Simulation summary

Task: estimate the RPBE result for CsLaNF in No. 160.
Answer: atomic volume 24.2 A^3/atom

Task: estimate the PET-MAD-S 1.6 (machine-learned potential) result for CuPt-ordered Ga2PAs in No. 160.
Answer: atomic volume 21.5 A^3/atom

Task: estimate the DFT (PBEsol) result for SnWO5 in No. 6.
Answer: atomic volume 12.8 A^3/atom

Q: What does DFT (PBEsol) give for Ta2NbC3 in No. 71?
A: The atomic volume is 11.0 A^3/atom.

Q: What does DFT (PBEsol) give for HfTi3O8 in C222?
A: The atomic volume is 12.0 A^3/atom.

Q: What does SevenNet-l3i5 (machine-learned potential) give for Mo3Co2Si3 in Cmcm?
A: The atomic volume is 13.1 A^3/atom.

Q: What does rev-vdW-DF2 give for Ge2SSe in No. 11?
A: The atomic volume is 22.3 A^3/atom.

Q: What does DFT (PBEsol) give for rock-salt niobium monocarbide?
A: The atomic volume is 11.0 A^3/atom.
Measurements on NbC (Fm-3m) find a volume of 11.16 Å³/atom (diffraction).

Task: estimate the DFT (PBE) result for C3Si5 in No. 160.
Answer: atomic volume 12.5 A^3/atom

Task: estimate the PET-OMAD-S+D3(BJ) (machine-learned potential) result for ScAlN2 in No. 123.
Answer: atomic volume 9.7 A^3/atom

Q: What does SevenNet-l3i5 (machine-learned potential) give for Ba2BiPbO6 in No. 12?
A: The atomic volume is 16.9 A^3/atom.

Q: What does DFT (PBE) give for silicon dioxide (SiO2) in No. 82?
A: The atomic volume is 16.6 A^3/atom.
When SiO2 (P3221) is measured, the volume is 12.56 Å³/atom (298 K, diffraction).